First-principles data

We ran r²SCAN+rVV10 on MoN2F4 in P-1, triclinic (uniaxial [100] strain of +1.6%) (remark: without LO-TO splitting) and found that its ω_max(Γ) is 2417 1/cm. When YCuW2O8 in P-1, triclinic is calculated with PBEsol (remark: without LO-TO splitting), the ω_max(Γ) is 897 1/cm. We ran MACE-MPA-0 (machine-learned potential) on ScAlTa2O8 in Imm2 (remark: without LO-TO splitting) and found that its ω_max(Γ) is 826 1/cm. We ran r2SCAN on HfTiCu in I4mm (-3% uniaxial strain along [100]) (remark: without LO-TO splitting) and found that its ω_max(Γ) is 249 1/cm. We ran PBEsol on chalcopyrite CuGaSe2 in I-42d, tetragonal (+0.75% isotropic strain within the (110) plane) (remark: without LO-TO splitting) and found that its ω_max(Γ) is 241 1/cm. In experiments on unstrained CuGaSe2 (I-42d), the highest zone-centre phonon is 257 cm⁻¹ (polarised infrared reflectivity). When Sc4Au6CuAg in I4mm, tetragonal is calculated with SevenNet-0 (machine-learned potential) (remark: without LO-TO splitting), the ω_max(Γ) is 198 1/cm. We ran PBEsol on Be2Al2Si2P5N in P1, triclinic (-3.6% [100] uniaxial strain, lateral dimensions fixed) (remark: without LO-TO splitting) and found that its ω_max(Γ) is 718 1/cm. When BaCa3S4 in P4/mmm, tetragonal is calculated with HSE06 (remark: without LO-TO splitting), the ω_max(Γ) is 294 1/cm. We ran r2SCAN on Ca3PN3 in P4/mmm, tetragonal (remark: without LO-TO splitting) and found that its ω_max(Γ) is 1046 1/cm. When Zr5Zn in P-62m, hexagonal is calculated with r2SCAN (remark: without LO-TO splitting), the ω_max(Γ) is 198 1/cm. When chalcopyrite ZnGeN2 is calculated with N12 (remark: without LO-TO splitting), the ω_max(Γ) is 757 1/cm. As measured, ZnGeN2 (Pna21) has a highest zone-centre phonon of 785.9 cm⁻¹ (single crystal, polarized micro-Raman). We ran PBEsol on Ga2B5N6P in R3m, rhombohedral (remark: without LO-TO splitting) and found that its ω_max(Γ) is 1200 1/cm. When ScHfIrCu in F-43m, cubic is calculated with HSE06 (remark: without LO-TO splitting), the ω_max(Γ) is 242 1/cm. We ran r2SCAN on Mg3HgTe4 in P-43m, cubic (pressure: 4 GPa) (remark: without LO-TO splitting) and found that its ω_max(Γ) is 299 1/cm. When Y2CuZnAs2O2 in P-4m2 (+1.6% biaxial strain in the (110) plane) is calculated with r2SCAN (remark: without LO-TO splitting), the ω_max(Γ) is 543 1/cm. When Ti4MoCu3 in P4/mmm, tetragonal is calculated with SevenNet-l3i5 (machine-learned potential) (remark: without LO-TO splitting), the ω_max(Γ) is 218 1/cm. When K2SeS in P63mc, hexagonal (+4.5% isotropic strain within the (0001) plane) is calculated with r²SCAN+D3(BJ)-ATM (remark: without LO-TO splitting), the ω_max(Γ) is 362 1/cm. We ran r²SCAN+rVV10 on rock-salt HgS (remark: without LO-TO splitting) and found that its ω_max(Γ) is 139 1/cm. Experiment gives HgS (P3121) a highest zone-centre phonon of 342 cm⁻¹ (Raman and infrared spectroscopy). We ran MACE-MPA-0 (machine-learned potential) on Y2Sc3AgSe8 in R3m, rhombohedral (remark: without LO-TO splitting) and found that its ω_max(Γ) is 262 1/cm. We ran r2SCAN on Cu2NiSiO4 in P2/m, monoclinic (+1.6% [001] uniaxial strain, lateral dimensions fixed) (remark: without LO-TO splitting) and found that its ω_max(Γ) is 765 1/cm. We ran N12 on ScInS2 in P63/mmc, hexagonal (-4.5% isotropic strain within the (0001) plane) (remark: without LO-TO splitting) and found that its ω_max(Γ) is 399 1/cm. When SrCu2SiS4 in I-42m, tetragonal ((001)-plane biaxial strain: +3.6%, cell clamped out of plane) is calculated with HSE06 (remark: without LO-TO splitting), the ω_max(Γ) is 499 1/cm. We ran PBEsol on MgCdHg3S5 in R3m (-3% biaxial strain in the (10-10) plane) (remark: without LO-TO splitting) and found that its ω_max(Γ) is 362 1/cm. We ran PBEsol on rock-salt MgSe (pressure: 1.5 GPa) (remark: without LO-TO splitting) and found that its ω_max(Γ) is 203 1/cm. We ran PBEsol on CrB in Cmcm (+0.75% shear strain between [001] and [010]) (remark: without LO-TO splitting) and found that its ω_max(Γ) is 838 1/cm. When Hg4SnSe5 in I4/mmm is calculated with PBEsol (remark: without LO-TO splitting), the ω_max(Γ) is 158 1/cm. We ran HSE06 on CrB-type NiB (uniaxial [010] strain of -4.5%) (remark: without LO-TO splitting) and found that its ω_max(Γ) is 823 1/cm. When Ti2NbAu in P4/mmm, tetragonal is calculated with PET-MAD-S 1.6 (machine-learned potential) (remark: without LO-TO splitting), the ω_max(Γ) is 265 1/cm. We ran HSE12s on SrHg2In2 in I4/mmm, tetragonal (remark: without LO-TO splitting) and found that its ω_max(Γ) is 123 1/cm. When Fe2CrCSn in P4/mmm, tetragonal (+3% [001] uniaxial strain, lateral dimensions fixed) is calculated with PBEsol (remark: without LO-TO splitting), the ω_max(Γ) is 605 1/cm. We ran BEEF-vdW on MgAu2Sn in P4/mmm (remark: without LO-TO splitting) and found that its ω_max(Γ) is 176 1/cm. When Li2HgSnSeTe3 in Cm, monoclinic is calculated with HSE06 (remark: without LO-TO splitting), the ω_max(Γ) is 345 1/cm.